ordered Hf0.2Ti0.8N (space group I4/m), +1% axial strain in the [001] direction; DFT-r2SCAN; volume 10.1 Å³ per atom
ZnTe (zinc telluride) (space group P63/mmc); DFT-PBEsol; volume 22.8 Å³ per atom [lab value: ZnTe (F-43m): volume = 28.22 Å³/atom (diffraction)]
PbMg3S2Se2 (space group Cmmm); RPBE; volume 22.5 Å³ per atom
WMoS2Se2 (space group P3m1); PBE+D3(BJ); volume 18.5 Å³ per atom
Hf2VRh (space group P4/mmm), P4/mmm ordering, 33% unlike pairs; DFT-PBEsol; volume 17.0 Å³ per atom
ScZrMn12P7 (space group Pm); DFT-PBE; volume 12.3 Å³ per atom
ZnGeN2 (zinc germanium nitride) (space group P3m1); DFT-PBEsol; volume 11.5 Å³ per atom [lab value: ZnGeN2 (Pna21): volume = 11.40 Å³/atom (diffraction)]
ordered MoS1.5Se0.5 (space group C2/m), -0.8% equibiaxial strain in (100); PBE+D3(BJ); volume 17.7 Å³ per atom
6H-zinc sulphide (space group P63mc), -1.5% axial strain in the [0001] direction; DFT-PBE; volume 20.0 Å³ per atom [lab value: unstrained ZnS (16-layer polytype, P63mc): volume = 19.78 Å³/atom (diffraction)]
PtNiGeSi (space group Pmn21), +1% axial strain in the [010] direction; SevenNet-0 (machine-learned potential); volume 14.5 Å³ per atom
Pb2ZrTiO6 (PZT 50/50) (space group P4mm), -1.2% equibiaxial strain in (100); CHGNet 0.3.0 (machine-learned potential); volume 14.4 Å³ per atom
CdZn5S3Se3 (space group Cm), -1.5% equibiaxial strain in (100); PET-OMat-S (machine-learned potential); volume 22.4 Å³ per atom
Ti2IrNiSi2 (space group Pmn21), +3% equibiaxial strain in (100); CHGNet 0.3.0 (machine-learned potential); volume 14.2 Å³ per atom
ZrRuGe2Si2 (space group C2), -1% axial strain in the [010] direction; MACE-MPA-0 (machine-learned potential); volume 15.6 Å³ per atom
Li2NbAsO6 (space group R3); DFT-PBE; volume 10.9 Å³ per atom
ordered Ta0.5Nb0.5P (space group Pc), +0.75% equibiaxial strain in (001); DFT (LDA); volume 15.5 Å³ per atom
In2O3 (indium(III) oxide) (space group Pbcn), +1% equibiaxial strain in (001); DFT-PBE; volume 13.0 Å³ per atom [lab value: unstrained In2O3 (R-3c): volume = 12.61 Å³/atom (diffraction)]
hexagonal silver(I) oxide; PET-OMat-S (machine-learned potential); volume 14.7 Å³ per atom [lab value: Ag2O (Pn-3m): volume = 17.50 Å³/atom (diffraction)]
Al4P2AsSb (space group Pmm2), -3% equibiaxial strain in (010); GFN1-xTB (tight binding); volume 21.4 Å³ per atom
Hf2TaMoSi4 (space group Pmm2); DFT-r2SCAN (remark: doubtful: it relaxed to a cell whose proportions differ from the given one's by over 8%); volume 16.5 Å³ per atom
delta′-dititanium nitride (space group I41/amd); GFN1-xTB (tight binding); volume 12.2 Å³ per atom [lab value: volume = 12.58 Å³/atom (diffraction)]
alpha-Si3N4 (space group P31c), -1.2% biaxial strain in the (0001) plane; DFT-PBE; volume 10.5 Å³ per atom [lab value: unstrained Si3N4 (P31c): volume = 10.49 Å³/atom (diffraction)]
Mn6SnGeC2 (space group P4/mmm), -4.5% biaxial strain in the (001) plane; DFT-PBEsol; volume 10.2 Å³ per atom
TiCo6Ge6 (space group P6/mmm); DFT-PBE; volume 13.0 Å³ per atom
In4Te2SeS (space group P3m1), P3m1 ordering, 0% unlike pairs; PET-MAD-S 1.6+D3(BJ) (machine-learned potential); volume 31.5 Å³ per atom
antifluorite magnesium plumbide; DFT-PBEsol; volume 26.5 Å³ per atom [lab value: volume = 26.38 Å³/atom (293 K, diffraction)]
Sn3HfO8 (space group Cmmm); DFT-PBE; volume 12.7 Å³ per atom
AgSbTi2O6 (space group R3); CHGNet 0.3.0 (machine-learned potential); volume 13.5 Å³ per atom
ordered CdSe0.4Te0.6 (space group I-4m2); DFT-PBEsol; volume 31.9 Å³ per atom
MgZnO2 (space group R-3m), -0.8% biaxial strain in the (0001) plane; revPBE; volume 10.0 Å³ per atom
ordered RuGe0.75Si0.25 (space group R3), +2% equibiaxial strain in (0001); DFT-r2SCAN; volume 14.4 Å³ per atom
cubic perovskite PbMoO3 (space group Pm-3m), at 6 GPa; r2SCAN+rVV10; volume 12.3 Å³ per atom